DFT results

According to DFT (PBEsol), BaTiSi3O9 [P-6c2] has a theoretical lowest direct bandgap of 3.316 eV.
At the vdW-DF-cx level, trigonal copper indium selenide [#156] shows an atomic volume of 25.2 Å³/atom. Measurements on CuInSe2 (I-42d) find a volume of 24.29 Å³/atom (diffraction).
At the r2SCAN meta-GGA level, TlSe-type InGaSe2 (+1.5% equibiaxial strain in (110), other strain components zero) shows a strain energy of 2.651 meV atom⁻¹ and a mean in-plane normal stress in the tension-positive convention of 1.150 GPa.
At the r2SCAN meta-GGA level, Al2SeS [P-6m2] (on the lattice of Ga2SeS) shows a theoretical lowest direct bandgap of 2.646 eV.
According to MACE-MPA-0+D3(BJ) (machine-learned potential), tetragonal Ga2PSb [#115] has a lowest zone-center optical phonon frequency (negative if imaginary) of 72.50 1/cm.
According to DFT (PBEsol), orthorhombic Sc3Al2N5 [#71] has a maximum first-shell bond length around scandium of 2.220 Å.
According to revPBE, monoclinic HfZr3C4 [#12] (remark: doubtful: it includes the strain energy of another functional's geometry) has an E_form of -0.95 eV atom⁻¹.
According to DFT (PBE), tetragonal TaVO5 [#107] has an E_form of -2.35 eV atom⁻¹.
According to HSEsol, cubic sodium hexafluorogallate [#225] has a theoretical lowest direct bandgap of 7.791 eV.
According to DFT (PBE), tetragonal CdPb4Se5 [#119] has an average electron effective mass of 0.61 m0.
At the rSCAN level, B2 NiMn [Pm-3m] (at 15 GPa) shows a D(E) averaged from about 0.2 eV below to about 0.2 eV above E_F of 0.595 states/eV per atom, an average v_F of 4.229 10⁵ m/s, a DOS spin polarization near E_F of -48.71 % and a largest atomic spin magnetic moment of 3.665 μB.
At the DFT (PBEsol) level, monoclinic CrTiCN [#8] shows an atomic volume of 9.0 Å³/atom.
At the DFT (PBEsol) level, awaruite (Ni3Fe) shows a D(E) averaged from about 0.2 eV below to about 0.2 eV above E_F of 0.757 states/eV per atom, a DOS spin polarization near E_F of -58.75 % and a largest atomic spin magnetic moment of 2.828 μB. Experiment gives it an ordered moment of 2.97 μB (Cu3Au type (L1_2), for Fe, 298 K, neutron diffraction and magnetization).
At the DFT (PBE) level, cubic nickel disilicide [#225] shows an E_form of -0.34 eV atom⁻¹. Experimentally, it has a formation enthalpy of -86.5 kJ/mol (298 K).
According to DFT (PBEsol), tetragonal LaMnZn2 [#123] (magnetic ordering: ferromagnetic) has a net spin moment of 0.80 Bohr magnetons per atom.
At the DFT (PBEsol) level, rhombohedral GeSiCSn [#160] (uniaxial [0001] strain of -1%) shows a D(E) averaged from about 0.2 eV below to about 0.2 eV above E_F of 0.044 states/eV per atom, a strain energy of 1.244 meV atom⁻¹ and a stress along the uniaxial loading direction (positive for tension) of -2.149 GPa.
According to r2SCAN meta-GGA, TlInN2 [Cm] (remark: doubtful: it includes the strain energy of another functional's geometry) has an E_form of 0.36 eV atom⁻¹.
At the DFT (PBE) level, MoWO5 [I4mm] (at 3 GPa) shows an atomic volume of 17.6 Å³/atom.
According to DFT (PBE), trigonal Cd2SeTe [#156] has a lattice parameter a of 4.532 Å, a lattice parameter c of 7.419 Å, a theoretical density of 5.429 g/cm3, a mean nearest-neighbour distance of 2.734 Å, a shortest bond length from Te to its first coordination sphere of 2.824 Å and a maximum first-shell bond length around tellurium of 2.868 Å.
According to DFT (PBE), trigonal Ga2BAs3 [#156] (under biaxial strain of +1% in the (0001) plane) has a strain energy of 1.951 meV atom⁻¹ and a mean in-plane normal stress in the tension-positive convention of 1.560 GPa.
At the LAK level, rock salt indium mononitride shows a theoretical band gap of 0.54 eV. Experimentally, InN (P63mc) has a band gap of 0.7 eV (300 K, direct).
At the DFT (PBEsol) level, trigonal Cu2Al3 [#164] shows an atomic volume of 14.6 Å³/atom.
At the r2SCAN+rVV10 level, orthorhombic PdSeS [#29] (remark: doubtful: so small a gap may close between the k-points) shows a theoretical band gap of 0.03 eV. As measured, PdSeS (PdS2 type) has a band gap of 0.65 eV.
At the DFT (PBE) level, a sheet of CdCl2 (-1% biaxial strain in its plane) shows a theoretical lowest direct bandgap of 4.114 eV.